Calculated properties

| formula | symmetry | case | theory | remark | calculated band gap [eV] | experimental value |
|---|---|---|---|---|---|---|
| tetragonal Ag1 Cd1 Cs1 Se2 | I-4m2 | at the lattice parameters of CsAgCdTe2 | GW (G0W0 from r²SCAN) | - | 1.72 | - |
| tetragonal Cr1 Te1 | I-4m2 | - | DFT-LDA | not the ground state | 0.00 | Cr1 Te1 (B8_1 (NiAs type), P63/mmc): band gap = 0 eV (metallic, no gap) |
| Zn4HgSeTe4 | I4mm | - | HSE06 hybrid DFT | - | 0.00 | - |
| orthorhombic Br2 Sn1 | Pnma | under uniaxial strain of -3% in the [001] direction | evGW@r²SCAN | - | 3.78 | unstrained Br2 Sn1 (Pnma): band gap = 3.4 eV (powder, 300 K, diffuse reflectance) |
| cubic Ba1 Bi1 Hg1 Na1 | F-43m | +1.5% biaxial strain parallel to (111), zero out-of-plane strain | QSGW | - | 1.28 | - |
| tetragonal Au2 Pt1 Sc3 | P4/mmm | at the lattice parameters of Sc3PtNi2 | r2SCAN meta-GGA | - | 0.00 | - |
| trigonal Al1 As4 In5 Sb2 | P3m1 | - | HSE06 hybrid DFT | - | 0.00 | - |
| orthorhombic As1 Mo1 P1 | Pca2_1 | +2% biaxial strain parallel to (001), zero out-of-plane strain | r2SCAN meta-GGA | - | 0.00 | - |
| Zr3Au | P4/mmm | - | GGA-PBEsol | - | 0.00 | Zr3Au (Pm-3n): band gap = 0 eV (a metal, no gap) |
| CO2 phase III | - | - | RS-DDH | - | 11.63 | - |
| monoclinic Cu2 Ge1 S2 Te2 Zn1 | C2 | under biaxial strain of -1.2% in the (001) plane | r2SCAN meta-GGA | - | 0.39 | - |
| rhombohedral Cd1 Cl6 Si1 | R-3 | - | r2SCAN meta-GGA | - | 2.86 | - |
| monoclinic C6H3F3 | C2/c | - | SCAN+rVV10 | - | 4.69 | - |
| rhombohedral Mg2 O6 Sn1 Zr1 | R3 | - | HSE06 hybrid DFT | - | 5.90 | - |
| stannite-type CuMn2InSe4 | I-42m | - | r²SCANh | - | 1.81 | - |
| cubic Hf1 Li1 Ni4 | F-43m | - | r2SCAN meta-GGA | - | 0.00 | - |
| Mg4ZnSeTe4 | I-4m2 | - | r²SCANh | - | 2.95 | - |
| tetragonal Ba2 Bi1 Cu2 F2 Sb1 | P4mm | - | HSE06 hybrid DFT | - | 0.00 | - |
| cubic Co1 Cu1 Ir1 W1 | F-43m | under 6 GPa | GGA-PBEsol | - | 0.00 | - |
| monoclinic C2H6Cd | P2_1/c | [010]–[100] shear strain: +2.25% | HSE06+D3 | - | 4.84 | - |
| orthorhombic Bi1 In1 Sn1 | Pnma | under biaxial strain of +1.5% in the (010) plane | AM05 | - | 0.00 | - |
| trigonal S1 Se2 Sn2 Te1 Zn2 | P3m1 | under 4 GPa | optPBE-vdW | - | 0.00 | - |
| monoclinic Ag1 Cu1 I4 Mg1 | C2 | - | vdW-DF-cx | - | 1.89 | - |
| hexagonal Se2 W1 | P-6m2 | under biaxial strain of +1.5% in the (0001) plane | DD-RSH-CAM | - | 1.60 | unstrained Se2 W1 (P63/mmc): band gap = 1.16 eV (single crystal, indirect, photocurrent spectroscopy) |